First-principles data

Within HSE06, Pb incorporated on the P sublattice in copper selenophosphate [Pmn2_1, orthorhombic] (1 in 4) is found to have a calculated widest gap near the Fermi level of 0.630 eV and a calculated gap between filled and empty levels of 0.000 eV. Measurements on undoped Cu3PSe4 (Pmn21) find a band gap of 1.35 eV (optical band gap).

Hf3Co [Cmcm, orthorhombic] was studied in HSE06, where its calculated band gap equals 0.00 eV.

the germanium-III(100) surface (14.8 Å film, hydrogen-capped) was studied in r²SCAN, where its distance between the film's outermost nuclei other than H equals 13.91 Å and its shortest distance between two atoms other than H equals 2.446 Å.

Within HSE06, the VNi(110) surface [P4/nmm, tetragonal] (10.4 Å film) is found to have a work function of 4.63 eV.

Within SevenNet-l3i5 (machine-learned potential), Na4Ta3NbSe6Te2 [Cm] is found to have a formation energy of -0.84 eV per atom.

Within rVV10, Hf2VTe6 [C2/m, monoclinic] is found to have a mean distance from Hf to its 6 nearest neighbours of 2.897 Å.

the dilithium oxide(110) surface [P4_2/mnm, tetragonal] (9.1 Å film) was studied in optB88-vdW, where its electron affinity equals 0.86 eV.

Within GGA-PBEsol, Cd incorporated on the Hg sublattice (next to 2 Se and 2 Te) in Hg2Zn4SeTe5 [Cm, monoclinic] (1 in 6) is found to have a calculated widest gap near the Fermi level of 0.354 eV and a calculated gap between filled and empty levels of 0.354 eV.

Within rVV10, AgBrCl [P2_1/m, monoclinic] is found to have a lowest optical phonon at the zone centre (negative if imaginary) of 29.81 cm⁻¹.

the TiGa2F8(010) surface [C2/m, monoclinic] (6.9 Å film) was studied in GGA-PBEsol, where its surface energy equals 0.22 J/m².

NbV2C2 [R-3m, rhombohedral] was studied in SevenNet-0 (machine-learned potential), where its shear modulus (Hill average) equals 78.40 GPa, its Young's modulus (Hill average) equals 211.2 GPa, its elastic constant C11 equals 336.7 GPa, its elastic constant C12 equals 156.4 GPa, its elastic constant C13 equals 185.2 GPa and its elastic constant C33 equals 344.4 GPa.

Within GGA-PBEsol, a neutral Al monovacancy (next to 8 Fe and 2 Ga) in ordered Fe5Ga0.5Al2.5 [C2, monoclinic] (32-atom cell) is found to have a density of states within about 0.4 eV of the Fermi level of 0.792 states/eV per atom, a spin polarisation near the Fermi level of -34.36 %, a net spin moment of the cell of 39.75 μB and a largest spin moment on one atom of 2.245 μB.

Within HSE06, YWN3 [C2/c, monoclinic] is found to have a volume of 15.2 Å³ per atom.

Within GGA-PBEsol, a (110) slab of Ag3CuAl2 (about 9 Å thick (on the ordered crystal's own axes), with Au for the outermost Ag) is found to have a calculated band gap of 0.00 eV.

Within HSE12s, the (11-20) surface of SrCa2Zn2Si2 [R-3m] (10.4 Å film) is found to have a density of states within about 0.2 eV of the Fermi level of 0.452 states/eV per atom.

P incorporated on the In sublattice in AISe [R-3m, rhombohedral] (1 in 7) was studied in HSE06, where its density of states within about 0.4 eV of the Fermi level equals 0.035 states/eV per atom.

Si incorporated on the Al sublattice (site 6 of 6) in CoCu3Al6 [P3m1, trigonal] (1 in 18) was studied in HSE06, where its density of states within about 0.4 eV of the Fermi level equals 0.176 states/eV per atom.

A neutral Sb-on-Te antisite (site 2 of 3) in a sheet of ordered Sb2S0.5Te2.5 (40-atom cell) was studied in GGA-PBEsol, where its work function equals 4.87 eV.

TiPd5Si [P4/mmm, tetragonal] was studied in HSE06, where its density of states within about 0.4 eV of the Fermi level equals 0.398 states/eV per atom.

Within r2SCAN+rVV10, Pb incorporated on the Ta sublattice in ditantalum silicide [I4/mcm, tetragonal] (1 in 16) is found to have a substitution energy of 3.88 eV.

C incorporated on the N sublattice (site 3 of 4) in Hf6TiN7 [I4/mmm, tetragonal] (14.3% C) was studied in MS0, where its density of states within about 0.4 eV of the Fermi level equals 0.309 states/eV per atom.

Within MS2, ordered Cs0.5K0.5AlTe2 [C2, monoclinic] (remark: doubtful: it includes the strain energy of another functional's geometry) is found to have a formation energy of -0.86 eV per atom.

YScFe2CGe2 [Cm, monoclinic] was studied in HSE03, where its density of states within about 0.2 eV of the Fermi level equals 0.424 states/eV per atom.

ordered La2Hf0.5Zr0.5RuAs2O2 [I-42m, tetragonal] was studied in vdW-DF, where its density of states within about 0.4 eV of the Fermi level equals 0.281 states/eV per atom.

Within optB88-vdW, LuScMn2Ru2Si4 [C222, orthorhombic] is found to have a net magnetic moment of 0.54 μB per atom.

Within HSE06, Ni incorporated on the Zn sublattice in Zn2AlTe4 [P-42m, tetragonal] (1 in 8) (remark: doubtful: it includes the strain energy of another functional's geometry) is found to have a substitution energy of 0.70 eV.

Ge incorporated on the O sublattice (site 3 of 3) in thortveitite-type YPS (14.3% Ge) was studied in M06-2X, where its calculated widest gap near the Fermi level equals 4.363 eV and its calculated gap between filled and empty levels equals 4.363 eV.

Within LDA, the TiRu5Si4(101) surface [P4/mmm, tetragonal] (11.5 Å film) is found to have a density of states within about 0.2 eV of the Fermi level of 0.427 states/eV per atom.

Bi incorporated on the Co sublattice in PdCoO2 delafossite (25% Bi) was studied in r²SCAN, where its lattice constant a equals 2.985 Å, its lattice constant c equals 18.09 Å, its mean distance from the doped site to its 6 nearest neighbours equals 2.192 Å and its change in volume per atom equals 13.72 %.

A (001) slab of SrIr4Ga2Ge4 (about 9 Å thick (on the ordered crystal's own axes), with Pb for the outermost Ge) was studied in mBEEF, where its work function equals 4.43 eV.

Within HSE06, the (010) surface of SrAuIn [Pnma] (4.7 Å film) (remark: doubtful: it includes the strain energy of another functional's geometry) is found to have a surface energy of 0.70 J/m².

the ordered PbSe0.5Te0.5(010) surface [C2/m, monoclinic] (11.1 Å film) was studied in BEEF-vdW, where its electron affinity equals 4.46 eV.